Computed values

Sn3SeO6 in P-1, +0.8% biaxial strain in the (001) plane
functional: rev-vdW-DF2
longest distance from Sn to its first shell of neighbours: 2.820 Å
strain normal to the (001) plane: -0.886 %

PbSiP2 in R3m, No. 160, at 8 gigapascals
functional: PBE+rVV10L
volume: 21.7 Å³ per atom

Ag3AsSe3 in R3c, No. 161, biaxial ε_∥ = +0.75%, (0001) plane
functional: PET-OMat-S+D3(BJ) (machine-learned potential)
volume: 22.2 Å³ per atom
measured: unstrained Ag3AsSe3 (R3c): volume = 23.06 Å³/atom (diffraction)

ordered Mg0.25Hg0.25Zn0.5O in P3m1, No. 156, +6.75% [0001]/[1-100] shear strain
functional: r2SCAN0
calculated band gap: 1.96 eV

ordered Ge0.5Si0.5O2 in P21, No. 4, biaxial ε_∥ = +3%, (001) plane
functional: PBEsol
calculated smallest direct gap: 4.188 eV

ordered Sb2S1.5Te1.5 in C2/m, No. 12, +1.5% biaxial (100) strain at constant perpendicular cell length
functional: PBE+D3(BJ)
energy relative to the unstrained cell: 3.738 meV/atom
mean in-plane stress, positive in tension: 1.408 GPa

CuPt-ordered GaP0.5As0.5, under uniaxial strain of +1.5% in the [0001] direction
functional: HSE06@PBE
calculated smallest direct gap: 1.345 eV
measured: GaP0.5As0.5 (alloy, F-43m): smallest direct gap = 2.04 eV (polycrystal, 1e+17 carriers per cm³, 300 K, electroreflectance)

SnPtSe4, two-dimensional structure, strained +1.5% along both in-plane axes
functional: PBEsol
ionization potential: 5.56 eV

WMoC in I-4m2, No. 119
functional: SevenNet-l3i5 (machine-learned potential)
bulk modulus: 236 GPa

Fe2CoNi in P2/m, No. 10, under uniaxial strain of -2% in the [010] direction
functional: LDA
net moment: 1.92 μB per atom

brannerite-type ZnV2O6
functional: r²SCAN
volume: 11.0 Å³ per atom
measured: ZnV2O6 (C2): volume = 11.07 Å³/atom (diffraction)

Fe2PdZn in P4/mmm, No. 123
functional: rVV10
remark: not the ground state; doubtful: the average over energy may be far from the value at the Fermi level itself, and can even change the other way
density of states within about 0.4 eV of the Fermi level: 1.344 states/eV per atom

ordered SnGe1.5Si0.5N4 in C2, No. 5, biaxial ε_∥ = +1.2%, (001) plane
functional: PBE
lattice constant a: 10.11 Å
lattice constant b: 7.041 Å
lattice constant c: 7.072 Å
density: 5.582 g/cm³
mean distance to the nearest neighbour: 1.859 Å
shortest distance from Si to its first shell of neighbours: 1.776 Å

ordered In0.125Ga0.875Se0.875S0.125 in P3m1, No. 156
functional: SevenNet-0+D3(BJ) (machine-learned potential)
elastic constant C44: 7.98 GPa

ordered Ba0.8Ca0.2O in I4/mmm, No. 139
functional: PBE
lattice constant a: 3.892 Å
lattice constant c: 27.51 Å
density: 5.336 g/cm³
mean distance to the nearest neighbour: 2.571 Å

Mg3Na2P2S in P4/mmm, on the lattice of Mg3Ag2P2S
functional: AM05
density of states within about 0.2 eV of the Fermi level: 0.229 states/eV per atom